At the r²SCANh level, rhombohedral sodium tantalate (NaTaO3) in No. 167 shows a ΔH_f of -2.90 eV atom⁻¹. As measured, NaTaO3 (orthorhombic perovskite, Pnma) has a formation enthalpy of -1378 kJ/mol (powder, 298 K, oxide melt solution calorimetry with thermochemical cycle).
At the AMSET without the carriers' screening of phonons (r²SCAN's bands fitted to HSE06's, with spin-orbit coupling) level, monoclinic RuSbAs in No. 14 (temperature: 600, bands: hse06, carriers: electrons, doping: 19) shows an AMSET electron drift mobility at T = 600 K of 48 cm²/Vs, an electron mobility μ_e at 600 K along the second-highest-mobility axis (AMSET) of 56 cm²/Vs, a relative contribution of polar optical phonons to electron scattering in the pure crystal at 600 K of 95 %, an inverse electron lifetime due to polar phonons in the impurity-free crystal at 600 K of 53.1 per ps, a μ_e (n = 10¹⁹ cm⁻³, 600 K, AMSET) of 44 cm²/Vs and an electrical conductivity σ calculated with AMSET for 10¹⁹ cm⁻³ electron doping at 600 K of 70 S/cm.
According to PBEsol, hexagonal YBeAl in No. 187 has a mass density of 3.73 g cm⁻³, a decomposition energy ΔE_d (compound minus competing phases) of 92 meV/atom and a density of states at the Fermi energy of 0.68 per eV per atom.
At the r²SCAN level, rhombohedral ZrNbC2 in No. 166 shows a mass density of 7.16 g cm⁻³, a decomposition energy ΔE_d (compound minus competing phases) of -4 meV/atom, an energy of cohesion of 7.68 eV atom⁻¹ and a density of states at the Fermi energy of 0.31 per eV per atom.
According to HSE06, Be2AlPSe2 in Cmc21 has a ΔH_f of -0.83 eV atom⁻¹.
According to Boltzmann equation in PET-MAD, on a structure that the potential relaxed and DFT didn't, orthorhombic CuPd3O4 in No. 53 (temperature: 300) has an average lattice thermal conductivity at 300 K from the Boltzmann transport equation with a machine-learned potential of 36.24 W/m-K, a κ_ph at 300 K along the most thermally conductive direction, from the BTE using a machine learning potential (MLP) of 39.29 W/m-K, a lattice contribution to the thermal conductivity at 300 K, minimized over direction (Boltzmann equation, ML interatomic potential) of 31.14 W/m-K, a max-to-min anisotropy ratio of the phonon thermal conductivity at 300 K from BTE calculations with a machine-learned force field of 1.26, a κ_L,avg (300 K, isotopically pure, BTE, MLIP) of 38.44 W/m-K and a mean ratio of phonon linewidth to phonon frequency at 300 K from the Boltzmann equation with MLIP force constants of 0.70 %.
At the G0W0 from r²SCAN, with spin-orbit coupling where it matters, averaged at 300 K, over all directions level, ScGeSe3 in P-31m (start: r²SCAN, carriers: holes) shows an average hole effective mass (G0W0) of 1.22 m_0.
At the r²SCAN level, rhombohedral AlTiN2 in No. 166 shows a magnetic moment of 0.00 Bohr magnetons per atom.
According to DD-r²SCANH with spin-orbit coupling, rhombohedral ScSb3Te6 in No. 166 has a theoretical bandgap of 0.80 eV.
At the PBEsol, for the best-conducting or the mean polarisation level, perovskite LaNiO3 in No. 167 (wavelength: 555, thickness: 200) (remark: above a zero of ε1 at 2.38 eV that is too damped to count) shows an E_pl of the lowest plasmon mode (best-conducting or average polarization) of 12.64 eV.
According to r²SCAN+rVV10 with independent particles and HSE06's gap, at long wavelengths, hexagonal RbKTe2 in No. 189 has a long-wavelength birefringence in the independent-particle approximation of 0.740 and an independent-particle refractive index in the long-wavelength limit of 2.13.
At the r²SCAN level, monoclinic Ca3Al2Sb4 in No. 15 shows a mass density of 4.10 g cm⁻³, a decomposition energy ΔE_d (compound minus competing phases) of 19 meV/atom and an energy of cohesion of 3.46 eV atom⁻¹.
At the r²SCAN+rVV10 level, trigonal Ge4Te5 in No. 164 shows a ΔH_f of -0.03 eV atom⁻¹.
According to r²SCAN, rhombohedral ThW6S8 in No. 148 has a magnetic moment of 0.00 Bohr magnetons per atom.
According to r²SCAN, the (011) surface of OsSiS in Pmn21 (remark: may be polar) has a γ_surf of 1.66 J/m².
At the r²SCAN+rVV10 level, La3Tl in Pm-3m shows a mass density of 8.08 g cm⁻³, a decomposition energy ΔE_d (compound minus competing phases) of -7 meV/atom, an energy of cohesion of 4.09 eV atom⁻¹ and a density of states at the Fermi energy of 1.18 per eV per atom.